Computed values

crystal  symmetry  system  lab value  functional  theoretical electronic band gap [eV]
Hf$_{3}$Si$_{4}$Ge$_{7}$  Cm  -  -  DFT (PBE)  0.0
Si  Pm-3m  -  Si (diamond structure, Fd-3m): band gap 1.1 eV (0 K)  revPBE  0.0
AsPF$_{10}$  P-1  -  -  PBE+D3  4.0
TiWAlC  P-6m2  P-6m2 atomic arrangement with 0% mixed pairs  -  WC  0.0
Hf2CN  P2/m  -  -  DFT (r2SCAN)  0.0
HfVS$_{4}$  P2$_{1}$/m  -  -  DFT (PBEsol)  0.0
GaSc2BN4  P3m1  on the lattice of GaAl2BN4  -  DFT (PBEsol)  2.3
ZrV$_{3}$Si$_{2}$Ge$_{2}$  Pm  -  -  DFT (PBEsol)  0.0
ScAlN2  P4/mmm  at 3 GPa  -  PBE0  2.5
AgCuAl$_{2}$  Pmm2  -  -  DFT (PBEsol)  0.0
VHfZrNbO8  I-4  at 6 GPa  -  DFT-LDA  0.0
MoTe$_{2}$  -  two-dimensional (2D) nanosheet, -1% in-plane biaxial strain  -  DFT-LDA  1.1
ZnCdNF  P3m1  at 5 GPa  -  DFT (r2SCAN)  0.0
GeSnO$_{4}$  Cmmm  -  -  GW (G₀W₀@LDA)  2.4
Sn$_{3}$CGe$_{2}$  Cm  -  -  DFT (r2SCAN)  0.0
InB2AlN4  P3m1  -  -  HSE06@PBE  1.7
GeSi$_{3}$O$_{8}$  P3  -  -  DFT (r2SCAN)  5.4
Cs$_{3}$LuI$_{3}$Br$_{3}$  R3m  at 1 GPa  -  HSE06@PBE  4.8
BaLiAgGeSe$_{4}$  I-4  [001] axis strained by +3%, remaining dimensions unchanged  -  WC  0.7
Sc$_{2}$FeAl$_{3}$  R-3m  -  -  optB88-vdW  0.0
PtAuSn$_{8}$  C222  -  -  DFT (r2SCAN)  0.0
ZrS$_{2}$  P-3m1  using the TiS$_{2}$ cell parameters  unstrained ZrS2 (1T, P-3m1): band gap 1.68 eV  LDA+SOC  0.0
chalcopyrite CuGaSe2  I-42d  +1.6% biaxial strain in the (001) plane  unstrained CuGaSe2 (chalcopyrite, I-42d): band gap 1.68 eV  GLLB-SC  0.9
MgGeN$_{2}$  P3m1  uniaxial strain ε = +3% along [0001]  MgGeN2 (Pna21): band gap 4.28 eV (film, optical transmittance)  HSE06@PBE  1.5
InGaS$_{2}$  P-6m2  -  -  HSEsol  1.8
PbBr$_{2}$  Pnma  using the PbCl$_{2}$ cell parameters  -  PW91  3.0
SnSi$_{5}$Ge$_{6}$  Pm  uniaxial strain ε = -0.8% along [100]  -  HSE06@PBE  0.8
hexagonal-diamond Ge  P63/mmc  at 4.5 GPa  -  hybrid DFT (HSE06)  0.5
MnS  R-3m  uniaxial strain ε = +1.6% along [0001]  -  WC  0.6
Hg$_{2}$SeS  P-4m2  -  -  LDA (VWN)  0.0
Hf2ZrAl  Pmm2  -  -  DFT (PBE)  0.0
MgLa2O4  I4/mmm  +0.75% shear strain between [110] and [001]  -  DFT (PBEsol)  2.4